In experiments on unstrained ZnS (F-43m), the highest zone-centre phonon is 277 cm⁻¹ (Raman scattering at room temperature). At the DFT-PBEsol level, 4H-zinc sulphide (under uniaxial strain of +2% in the [0001] direction, other dimensions fixed) (remark: without LO-TO splitting) shows a maximum zone-center phonon frequency (no LO-TO splitting) of 327 cm⁻¹.
According to WC, Nb8Cr [I4/mmm] has a density of states within about 0.2 eV of the Fermi energy of 1.354 states/eV per atom.
According to HSE06+D3, Sc6S2Se2Te5 [C2/m] (external pressure of 1.5 GPa) (remark: doubtful: the result may have an error that comes from the set-up or the analysis) has a maximum first-shell bond length around scandium of 2.952 Å.
According to DFT-PBEsol, Sc3CoCu2 [P4/mmm] has an average volume per atom of 15.9 Å^3/atom.
According to DFT-HSE06, TiZrSnS6 [R3] has a calculated minimum direct band gap of 1.742 eV.
According to MACE-MPA-0 (machine-learned potential), IrPtGe2Si2 [R-3m] ((0001) biaxial strain, ε_∥ = +2.4%, ε_⊥ = 0) has an E(ε) − E(0) of 18.51 meV atom⁻¹ and an average in-plane stress (tensile positive) of 6.851 GPa.
At the LDA (VWN) level, ZrPb [I41/amd] shows a density of states within about 0.2 eV of the Fermi energy of 0.711 states/eV per atom and an average band velocity magnitude at E_F of 3.714 10⁵ m/s.
At the PET-OMat-S (machine-learned potential) level, Ti4Mn [I4/m] shows a compression modulus of 122 GPa.
At the DFT-PBEsol level, Sr2UCu2S5 [C2/m] ([001]–[010] shear strain: +4.5%) shows a maximum atom-resolved spin moment of 1.949 μ_B, an E(ε) − E(0) of 4.051 meV atom⁻¹ and a shear stress of 1.380 GPa.
According to HSE12, Pd3In [Pm-3m] (under biaxial strain of +3.6% in the (110) plane) has a calculated energy band gap of 0.00 eV.
According to EAM (force field), Ti5Cu6Al [Immm] (under biaxial strain of +1.6% in the (010) plane) (remark: doubtful: it relaxed to a cell whose proportions differ from the given one's by over 8%) has an E(ε) − E(0) of 0.464 meV atom⁻¹ and an average in-plane stress (tensile positive) of 0.392 GPa.
According to DFT-HSE06, In2GaAl2N5 [I-4m2] has a calculated minimum direct band gap of 2.091 eV.
According to MACE-MPA-0 (machine-learned potential), In2PbFeCl6 [R-3] has a formation energy from the elements of -0.98 eV atom⁻¹.
At the SevenNet-0+D3(BJ) (machine-learned potential) level, MgHgGe2P4 [I-4] (uniaxial [001] strain of -2.4%) shows an average volume per atom of 21.8 Å^3/atom.
At the DFT-PBEsol level, YScS [P4/nmm] shows a compression modulus of 87 GPa.
According to DFT (LDA), Pt2AsN3 [P21] has a density of states within about 0.4 eV of the Fermi energy of 0.081 states/eV per atom.
According to DFT-PBEsol, UOsGa5 [P4/mmm] (under biaxial strain of +3% in the (100) plane) has an average volume per atom of 18.4 Å^3/atom.
At the DFT-HSE06 level, Ag2MgSiO4 [I-4] (external pressure of 6 GPa) shows an electron effective mass m* of 0.40 m0.
At the DFT-r2SCAN level, Ca2C [Fm-3m] shows a density of 2.499 g/cm3, an average nearest-neighbour interatomic distance of 2.709 Å, an a-axis lattice constant of 6.257 Å and a mean bond length between the Ca site and its 4 nearest neighbours of 2.709 Å.
At the DFT-r2SCAN level, Co6Li2CdSi3 [Cmmm] (at the lattice parameters of Co6Zn2CdSi3) (remark: doubtful: the cells may be in different spin or electronic states, so their differences needn't come from the stated change) shows a density of states within about 0.4 eV of the Fermi energy of 0.563 states/eV per atom.
Measurements on unstrained Li3N (P6/mmm) find a refractive index of 2.12 (at 589 nm, only one index listed). At the DFT-PBEsol level, lithium nitride [P6/mmm] (under biaxial strain of +2.4% in the (0001) plane) (remark: doubtful) shows an average electronic part of the relative permittivity of 5.990 and a directionally averaged long-wavelength refractive index of 2.448.
When unstrained Nb2Se3 (P21/m) is measured, the band gap is 0 eV (a metal, no gap). At the r2SCAN+SOC level, Nb2Se3 [P21/m] ((100) biaxial strain, ε_∥ = +3.6%, ε_⊥ = 0) shows a calculated energy band gap of 0.00 eV.
According to DFT-HSE06, Sr2Te3 [P-1] (at the lattice parameters of Sr2Se3) has an electron effective mass m* of 0.14 m0.
According to SevenNet-l3i5 (machine-learned potential), Sr6SnSiO2 [P4/mmm] has a formation energy from the elements of -1.41 eV atom⁻¹.
At the DFT-r2SCAN level, Fe8Co3Pt2Ni3 [Amm2] (remark: doubtful: it includes the strain energy of another functional's geometry) shows a formation energy from the elements of -0.10 eV atom⁻¹.
At the HSE06+D3 level, GeCl3 [R-3] (at 2 GPa) shows an average volume per atom of 27.0 Å^3/atom.
According to r2SCAN+D3(BJ), TaSe2 [P-6m2] has a density of states within about 0.4 eV of the Fermi energy of 0.636 states/eV per atom.
At the N12 level, PtPd3Ni4 [Cm] (FM spin arrangement) shows a density of states within about 0.4 eV of the Fermi energy of 1.488 states/eV per atom, a spin polarization ratio near the Fermi energy of -50.07 % and a maximum atom-resolved spin moment of 0.742 μ_B.
According to DFT-r2SCAN, PdNi5Te6Se2 [R3m] (at 1.5 GPa) has a relative volume variation of -1.656 %.
According to DFT-PBEsol, Cu5AgSe [P4/mmm] has an elastic modulus C33 of 165.8 GPa, an elastic modulus C44 of 29.51 GPa, a Poisson's ratio (Hill) of 0.391, a v_L (polycrystal) of 4.330 km/s, a transverse wave speed c_T in a polycrystalline solid of 1.835 km/s and a Debye temperature from elastic wave velocities of 256.9 K.
According to SG4, CaLa2Zn6 [P6/mmm] has an average volume per atom of 21.4 Å^3/atom.
According to DFT-r2SCAN, Au2AlBSe4 [I-4] has a formation energy from the elements of -0.27 eV atom⁻¹.